DFT results

At the LDA level, ZnSiN2 in P-6m2 shows a volume of 11.1 Å3/atom.
At the RPBE level, manganese selenide (MnSe) in No. 194 (biaxial ε∥ = +1.2%, (11-20) plane) (remark: not the ground state) shows a net magnetization of 2.02 μB per atom.
At the rVV10 level, WMoO6 in Pm shows a shortest Mo–neighbor distance in the first coordination shell of 1.686 Å and a first-shell Mo bond distance (max.) of 2.133 Å.
According to PBEsol, RbAuO2 in No. 63 (biaxial ε∥ = +2.4%, (001) plane) has a volume of 22.5 Å3/atom. Measurements on unstrained RbAuO2 (Cmcm) find a volume of 20.89 Å³/atom (diffraction).
At the SevenNet-0+D3(BJ) (machine-learned potential) level, MgSn5O6 in P4mm shows a K0 of 25 GPa.
According to PBEsol, L12 trinickel silicide (remark: doubtful) has a D(E) averaged from about 0.2 eV below to about 0.2 eV above EF of 0.459 states/eV per atom.
At the PET-OMat-S (machine-learned potential) level, In7GaAsSb7 in R3m (remark: without LO-TO splitting) shows a highest-frequency Γ mode without LO–TO splitting of 194 cm^-1.
According to PET-OMAD-S (machine-learned potential), Tl2SbBi in No. 123 (+1% [001] uniaxial strain) has a volume of 29.1 Å3/atom.
At the LDA level, ordered Ge0.5Si0.5P0.5As0.5 in No. 160 shows an enthalpy of formation of 0.22 eV per atom.
At the MACE-MPA-0 (machine-learned potential) level, ordered Mg0.5Zn0.25Hg0.25S0.25Te0.75 in No. 25 (biaxial ε∥ = -0.5%, (001) plane) shows a volume of 31.1 Å3/atom.
At the SevenNet-0 (machine-learned potential) level, In2S2Te in I41md shows a lowest optical phonon frequency at Γ (imaginary shown as negative) of 30.30 cm^-1.
At the PBE level, CuAu-ordered In0.5Ga0.5Sb (biaxial ε∥ = -1.5%, (110) plane) shows a volume of 32.7 Å3/atom.
According to MACE-MPA-0 (machine-learned potential), Li2HgSi2O6 in No. 148 has a C11 of 103.8 GPa, a C12 of 62.09 GPa, a C13 of 3.69 GPa, a C33 of 24.63 GPa and a C44 of -3.73 GPa.
At the r2SCAN level, ordered NiGe0.5Si0.5 in No. 26 (biaxial ε∥ = +2.4%, (001) plane) shows a D(E) averaged from about 0.2 eV below to about 0.2 eV above EF of 0.292 states/eV per atom.
According to PET-MAD-S 1.6 (machine-learned potential), MoRh9 in No. 187 has a volume of 14.0 Å3/atom.
At the PBEsol level, Ca2TiSnO6 in Pmm2 (at 4 GPa) shows a first-shell O bond distance (max.) of 2.067 Å and a volumetric change of -2.986 %.
At the PBEsol level, TiWN in P4/nmm shows a ρ of 11.60 g cm⁻³, a mean nearest-neighbor separation of 2.133 Å, a length of lattice vector a of 3.022 Å, a lattice constant c of 7.706 Å and a mean first-shell distance at the Ti site of 2.118 Å.
At the MACE-MPA-0 (machine-learned potential) level, sodium antimony disulfide (NaSbS2) in No. 166 shows a volume of 23.5 Å3/atom. As measured, NaSbS2 (P-1) has a volume of 23.95 Å³/atom (diffraction).
At the r2SCAN+rVV10 level, W7Re in No. 12 (remark: doubtful: it includes the strain energy of another functional's geometry) shows an enthalpy of formation of 0.01 eV per atom.
According to AM05, Ba2FeNbO6 in P4/mmm (remark: not the ground state) has a D(E) averaged from about 0.2 eV below to about 0.2 eV above EF of 0.253 states/eV per atom, a spin polarization near the Fermi level of -42.37 % and a largest local spin magnetic moment μ_spin of 3.331 μB.
According to MACE-MPA-0 (machine-learned potential), Ta2VNbO10 in No. 38 (at 20 gigapascals) has a volume of 13.8 Å3/atom.
At the EAM (force field) level, Ti2TaCu3 in P3m1 shows a volume of 15.1 Å3/atom.
At the PBE level, Pb3Sn2Se2Te3 in No. 107 (at 2 gigapascals) shows a volume of 31.0 Å3/atom.
At the PBE level, zinc selenide (ZnSe) in No. 186 (lattice parameters set to ZnS values) shows a lowest optical phonon frequency at Γ (imaginary shown as negative) of 27.87 cm^-1, an ε∞ (isotropic average) of 6.898 and a direction-averaged n(0) of 2.626. When unstrained ZnSe (F-43m) is measured, the refractive index is 2.61 (at 600 nm, CVD material). When unstrained ZnSe (zinc blende, F-43m) is measured, the electronic permittivity is 5.75.